r2SCAN+rVV10 predicts that calcium wolframate (CaWO₄) (space group I4₁/a) has a mean atomic volume of 12.8 Å3/atom. Measurements on it find a volume of 13.02 Å³/atom (298 K, diffraction). DFT-PBEsol gives As2 Ga1 In4 P3 (space group R3m) an enthalpy of formation of -0.20 eV atom⁻¹. PBEsol+DMFT gives G-phase MnAl₁₂ a calculated band gap of 0.00 eV. DFT-r2SCAN gives MgScIrCu (space group F-43m) a mean atomic volume of 15.9 Å3/atom. HSE06+D3 gives the calcium magnesium vanadium iodide CaMgVI₆ (space group P312) a Γ-point frequency of the computational cell's topmost phonon branch of 228.3 cm^-1, a largest local spin magnetic moment μ_spin of 2.676 Bohr magnetons and an E_mix (ref. Mg₂VI₆ and Ca₂VI₆, both P3̄1m) of 5.213 meV atom⁻¹. optB86b-vdW gives Br1 O4 Sc3 (space group P4/mmm) (remark: doubtful) a hole effective mass mh* harmonically averaged over directions of 0.953 mₑ. DFT-HSE06 gives FeNi₄ intermetallic (space group Immm) a magnetization M of 1.31 μB per atom. In experiments on Fe0.2Ni0.8 (alloy, Fm-3m), the saturation moment per atom is 1.06 μB (magnetization below 5 K). r2SCAN+SOC predicts that Ta₃Nb₂Rh intermetallic (space group P4/mmm) has a calculated band gap of 0.00 eV. BEEF-vdW predicts that the scandium gold telluride ScAuTe₂ (space group R3̄m) (remark: without LO-TO splitting) has a maximum zone-center phonon frequency (no LO-TO splitting) of 230 cm^-1. DFT-PBEsol gives N1 Te1 Zr2 (space group P6₃/mmc) an enthalpy of formation of -1.34 eV atom⁻¹. DFT-HSE06 predicts that Zr2ZnN (space group Cmcm) has a mean atomic volume of 15.6 Å3/atom. DFT-HSE06 gives Al1 As3 B1 In1 (space group Pmn2₁) (at the lattice parameters of InAlBP₃) a calculated band gap of 0.73 eV.